DFT results

Compound, Symmetry, expt., Theory, Result
Pb3MgS4, R-3m, -, PET-MAD-S 1.6 (machine-learned potential), c44 41.43 GPa; Poisson's ratio (Voigt–Reuss–Hill average) 0.291; aggregate compressional wave velocity V_P 3.881 km s⁻¹; transverse sound velocity v_t of the polycrystalline aggregate 2.107 km s⁻¹; Θ_D (elastic) 241.2 K
MgHfZrPd, P4mm, -, PET-OMat-S (machine-learned potential), c44 57.42 GPa; Poisson's ratio (Voigt–Reuss–Hill average) 0.302; aggregate compressional wave velocity V_P 3.892 km s⁻¹; transverse sound velocity v_t of the polycrystalline aggregate 2.071 km s⁻¹; Θ_D (elastic) 252.9 K
Al3CuNiPt, P4mm, -, MACE-MPA-0 (machine-learned potential), c44 85.14 GPa; Poisson's ratio (Voigt–Reuss–Hill average) 0.379
Cd2Hg3S8Zn3, P3m1, -, Stillinger-Weber (force field), c44 27.03 GPa; Poisson's ratio (Voigt–Reuss–Hill average) 0.323; aggregate compressional wave velocity V_P 4.599 km s⁻¹; transverse sound velocity v_t of the polycrystalline aggregate 2.353 km s⁻¹; Θ_D (elastic) 276.4 K
Sc6ZnGeN8, P-42m, -, PET-OMAD-S (machine-learned potential), c44 58.41 GPa; Poisson's ratio (Voigt–Reuss–Hill average) 0.358; aggregate compressional wave velocity V_P 7.140 km s⁻¹; transverse sound velocity v_t of the polycrystalline aggregate 3.354 km s⁻¹; Θ_D (elastic) 472.2 K
CaInN, P4/nmm, -, PET-MAD-S 1.6 (machine-learned potential), c44 55.93 GPa; Poisson's ratio (Voigt–Reuss–Hill average) 0.244; aggregate compressional wave velocity V_P 5.154 km s⁻¹; transverse sound velocity v_t of the polycrystalline aggregate 2.999 km s⁻¹; Θ_D (elastic) 375.3 K
Pt5AuIn2, I4/mmm, -, PBEsol, c44 87.11 GPa; Poisson's ratio (Voigt–Reuss–Hill average) 0.354; aggregate compressional wave velocity V_P 4.134 km s⁻¹; transverse sound velocity v_t of the polycrystalline aggregate 1.965 km s⁻¹; Θ_D (elastic) 260.2 K
Cd3Hg2Se2Te3, R3m, -, MACE-MPA-0+D3(BJ) (machine-learned potential), c44 10.29 GPa; Poisson's ratio (Voigt–Reuss–Hill average) 0.367; aggregate compressional wave velocity V_P 2.963 km s⁻¹; transverse sound velocity v_t of the polycrystalline aggregate 1.358 km s⁻¹; Θ_D (elastic) 142.5 K
NV2Zn, R-3m, -, PET-OMat-S (machine-learned potential), c44 71.86 GPa; Poisson's ratio (Voigt–Reuss–Hill average) 0.262; aggregate compressional wave velocity V_P 6.229 km s⁻¹; transverse sound velocity v_t of the polycrystalline aggregate 3.535 km s⁻¹; Θ_D (elastic) 513.0 K
In3Os, P42/mnm, -, PET-OMat-S (machine-learned potential), c44 65.83 GPa; Poisson's ratio (Voigt–Reuss–Hill average) 0.260; aggregate compressional wave velocity V_P 4.140 km s⁻¹; transverse sound velocity v_t of the polycrystalline aggregate 2.357 km s⁻¹; Θ_D (elastic) 273.2 K
Al2GaP2Sb, P3m1, -, PBEsol, c44 33.88 GPa; Poisson's ratio (Voigt–Reuss–Hill average) 0.270; H_V (empirical estimate) 5.897 GPa; aggregate compressional wave velocity V_P 5.788 km s⁻¹; transverse sound velocity v_t of the polycrystalline aggregate 3.247 km s⁻¹; Θ_D (elastic) 378.5 K
Mg2S3TeZn2, P3m1, -, PBEsol, c44 15.83 GPa; Poisson's ratio (Voigt–Reuss–Hill average) 0.344; aggregate compressional wave velocity V_P 4.797 km s⁻¹; transverse sound velocity v_t of the polycrystalline aggregate 2.340 km s⁻¹; Θ_D (elastic) 275.2 K
zircon-type hafnium silicate, -, -, PBEsol, c44 112.2 GPa; Poisson's ratio (Voigt–Reuss–Hill average) 0.296; aggregate compressional wave velocity V_P 7.394 km s⁻¹; transverse sound velocity v_t of the polycrystalline aggregate 3.981 km s⁻¹; Θ_D (elastic) 600.7 K
α-cristobalite silica, P41212, "C44 = 67.2 GPa (single crystal, Brillouin scattering), Poisson's ratio = -0.169 (alpha cristobalite), Debye temperature = 475 K (cristobalite, low-temperature limit); SiO2 (amorphous): longitudinal speed of sound = 5.9 km/s, transverse speed of sound = 3.76 km/s", PET-OMAD-S (machine-learned potential), c44 67.72 GPa; Poisson's ratio (Voigt–Reuss–Hill average) -0.274; aggregate compressional wave velocity V_P 5.251 km s⁻¹; transverse sound velocity v_t of the polycrystalline aggregate 4.092 km s⁻¹; Θ_D (elastic) 528.6 K
AlRuSc2, Fm-3m, -, r2SCAN, c44 60.91 GPa; Poisson's ratio (Voigt–Reuss–Hill average) 0.326; aggregate compressional wave velocity V_P 5.953 km s⁻¹; transverse sound velocity v_t of the polycrystalline aggregate 3.023 km s⁻¹; Θ_D (elastic) 386.7 K
Ba2O9Sc4Sr, R-3m, -, SevenNet-0 (machine-learned potential), c44 43.58 GPa; highest phonon frequency at q = 0 for the cell used in the calculation 710.2 1/cm; Poisson's ratio (Voigt–Reuss–Hill average) 0.281; aggregate compressional wave velocity V_P 6.444 km s⁻¹; transverse sound velocity v_t of the polycrystalline aggregate 3.556 km s⁻¹; Θ_D (elastic) 482.7 K
Ba3Se2Te, P-3m1, -, PET-OMAD-S (machine-learned potential), c44 28.39 GPa; Poisson's ratio (Voigt–Reuss–Hill average) 0.268; aggregate compressional wave velocity V_P 3.433 km s⁻¹; transverse sound velocity v_t of the polycrystalline aggregate 1.932 km s⁻¹; Θ_D (elastic) 191.5 K
NbV4, R-3m, -, PET-MAD-S 1.6 (machine-learned potential), c44 34.84 GPa; Poisson's ratio (Voigt–Reuss–Hill average) 0.419; aggregate compressional wave velocity V_P 4.998 km s⁻¹; transverse sound velocity v_t of the polycrystalline aggregate 1.861 km s⁻¹; Θ_D (elastic) 257.7 K
Co4IrSc, F-43m, -, PBEsol, c44 103.9 GPa; largest single-site spin moment (m_max) 1.595 Bohr magnetons; Poisson's ratio (Voigt–Reuss–Hill average) 0.309; aggregate compressional wave velocity V_P 5.666 km s⁻¹; transverse sound velocity v_t of the polycrystalline aggregate 2.976 km s⁻¹; Θ_D (elastic) 428.9 K
BCaN3Sr2, P4/mmm, -, PET-OMAD-S (machine-learned potential), c44 0.54 GPa; Poisson's ratio (Voigt–Reuss–Hill average) 0.412
B4HfTa, P6/mmm, -, PET-OMAD-S (machine-learned potential), c44 233.8 GPa; Poisson's ratio (Voigt–Reuss–Hill average) 0.181; aggregate compressional wave velocity V_P 6.523 km s⁻¹; transverse sound velocity v_t of the polycrystalline aggregate 4.069 km s⁻¹; Θ_D (elastic) 634.1 K
Mn2SiW, Fm-3m, -, PBEsol, c44 143.0 GPa; Poisson's ratio (Voigt–Reuss–Hill average) 0.294; aggregate compressional wave velocity V_P 6.573 km s⁻¹; transverse sound velocity v_t of the polycrystalline aggregate 3.553 km s⁻¹; Θ_D (elastic) 518.9 K
AlNbW2, P42/mmc, -, PET-OMAD-S (machine-learned potential), c44 84.94 GPa; Poisson's ratio (Voigt–Reuss–Hill average) 0.288; aggregate compressional wave velocity V_P 5.202 km s⁻¹; transverse sound velocity v_t of the polycrystalline aggregate 2.837 km s⁻¹; Θ_D (elastic) 376.1 K
C2Hf4SbTe, P-6m2, -, PBEsol, c44 123.7 GPa; Poisson's ratio (Voigt–Reuss–Hill average) 0.273; aggregate compressional wave velocity V_P 4.716 km s⁻¹; transverse sound velocity v_t of the polycrystalline aggregate 2.636 km s⁻¹; Θ_D (elastic) 339.7 K
AlHfNbO6, P-31c, -, SevenNet-0 (machine-learned potential), c44 83.72 GPa; Poisson's ratio (Voigt–Reuss–Hill average) 0.303; aggregate compressional wave velocity V_P 6.672 km s⁻¹; transverse sound velocity v_t of the polycrystalline aggregate 3.546 km s⁻¹; Θ_D (elastic) 529.1 K
RhSn2, Fm-3m, -, PBEsol, c44 32.26 GPa; Poisson's ratio (Voigt–Reuss–Hill average) 0.365; aggregate compressional wave velocity V_P 4.241 km s⁻¹; transverse sound velocity v_t of the polycrystalline aggregate 1.957 km s⁻¹; Θ_D (elastic) 237.9 K
CdI6Pb2, P-31m, -, PET-OMAD-S+D3(BJ) (machine-learned potential), c44 8.55 GPa; Poisson's ratio (Voigt–Reuss–Hill average) 0.320
C4MoSiTi2, P3m1, -, PET-OMat-S (machine-learned potential), c44 52.07 GPa; Poisson's ratio (Voigt–Reuss–Hill average) 0.367; aggregate compressional wave velocity V_P 7.446 km s⁻¹; transverse sound velocity v_t of the polycrystalline aggregate 3.415 km s⁻¹; Θ_D (elastic) 493.3 K
AgCdY2, Fm-3m, -, N12, c44 38.83 GPa; Poisson's ratio (Voigt–Reuss–Hill average) 0.318; aggregate compressional wave velocity V_P 3.882 km s⁻¹; transverse sound velocity v_t of the polycrystalline aggregate 2.005 km s⁻¹; Θ_D (elastic) 230.3 K
AlGaIn3N5, R3m, -, PET-OMat-S (machine-learned potential), c44 55.27 GPa; Poisson's ratio (Voigt–Reuss–Hill average) 0.289; H_V (empirical estimate) 10.07 GPa; aggregate compressional wave velocity V_P 6.113 km s⁻¹; transverse sound velocity v_t of the polycrystalline aggregate 3.329 km s⁻¹; Θ_D (elastic) 457.6 K
BCNa, P-6m2, -, PET-OMAD-S (machine-learned potential), c44 37.04 GPa; Poisson's ratio (Voigt–Reuss–Hill average) 0.297; aggregate compressional wave velocity V_P 10.83 km s⁻¹; transverse sound velocity v_t of the polycrystalline aggregate 5.815 km s⁻¹; Θ_D (elastic) 913.6 K
BiCdF6Rb, P312, -, PET-MAD-S 1.6 (machine-learned potential), c44 10.82 GPa; Poisson's ratio (Voigt–Reuss–Hill average) 0.357; aggregate compressional wave velocity V_P 2.773 km s⁻¹; transverse sound velocity v_t of the polycrystalline aggregate 1.307 km s⁻¹; Θ_D (elastic) 159.0 K